Calculated properties

formula	space group	case	functional	volume per atom [Å3/atom]	expt.
scandium antimonide (Sc₃₂Sb₃₁)	#229	non-spin-polarized	DFT-r2SCAN	24.0	-
thulium copper sulfide (TmCuS₂)	#62	-	r²SCAN+rVV10	19.7	volume = 20.40 Å³/atom (diffraction)
Ca-Cu-Zn compound CaCu₄Zn₈	#139	-	r²SCAN+rVV10	14.2	-
scandium titanium oxide (Sc₂Ti₃O₉)	#12	-	r²SCAN+rVV10	11.5	-
samarium hafnium fluoride (SmHfF₇)	#4	-	r²SCAN+rVV10	15.6	-
Ba(SCN)Cl	#11	-	HSEsol	22.6	volume = 23.32 Å³/atom (diffraction)
radium nickel oxide (RaNiO₃)	#194	-	r²SCAN+U	14.0	-
Rb4AuS	R-3m	-	r²SCAN+rVV10	41.7	-
zirconium tin oxide (Zr₂₆SnO₅₄)	#166	-	DFT-r2SCAN	11.1	-
InSbTe₃	#62	-	r²SCAN+rVV10	34.9	-
Ti3AuN	Pm-3m	-	DFT-r2SCAN	13.9	-
barium copper scandium sulfide (BaCuScS₃)	#63	-	r²SCAN+rVV10	21.1	-